revPBE+D3 gives CaCu5-type LaNi5 in P6/mmm a bulk modulus of 150 GPa. Measurements on it find a bulk modulus of 137.4 GPa (ultrasound). MS2 gives orthorhombic LaScO3 a formation energy of -3.65 eV/atom. PBE gives Nb3Au in Pm-3n a spin moment of Nb of 0.00 μB. HSE06, corrected for spin-orbit coupling gives RhSn2 in I4/mcm a formation energy of -0.51 eV/atom. OFR2 predicts that rock-salt VN has an isotropic shear modulus of 166 GPa, an isotropic Young's modulus of 429 GPa, an isotropic Poisson's ratio of 0.289, an elastic constant C11 of 657 GPa, an elastic constant C12 of 180 GPa and an elastic constant C13 of 180 GPa. When it is measured, the shear modulus is 159 GPa (isotropic average) and the Young's modulus is 357 GPa (NaCl type). When VN (Fm-3m) is measured, the Poisson's ratio is 0.256 (film, VRH average of measured elastic constants) and the C12 is 135 GPa (film, line-focus acoustic microscopy). When VN (cubic, Fm-3m) is measured, the C11 is 537 GPa (epitaxial single-crystal film on MgO(001), 2.6 um thick, SAW velocity directional variation). optB88-vdW gives CsErZnSe3 in Cmcm a volume of 29.6 Å³/atom. When it is measured, the volume is 29.45 Å³/atom (153 K, diffraction). r2SCANh gives Pb3Bi(PO4)3 in Cc (geometry: r2SCAN) a computed band gap of 5.02 eV. RPBE predicts that Cu3Au-type PtCu3 has a formation energy of -0.14 eV/atom. As measured, it has a formation enthalpy of -43.2 kJ/mol. optB88-vdW predicts that DyCuGe in P6_3mc has a longitudinal speed of sound of 4.35 km/s, a transverse speed of sound of 2.52 km/s and a Debye temperature of 309 K. revPBE+D3 predicts that LaTi2Al20 in Fd-3m has a formation energy of -0.23 eV/atom. r²SCAN predicts that euclase (BeAlSiO4(OH)) (remark: of the electrons alone, at long wavelengths) has a birefringence of 0.0189. Experiment gives it a size of the birefringence of 0.019 (euclase, single crystal, at 589 nm). PBE0 predicts that B1 KH has a formation energy of -0.24 eV/atom. In experiments on it, the formation enthalpy is -57.74 kJ/mol (298 K).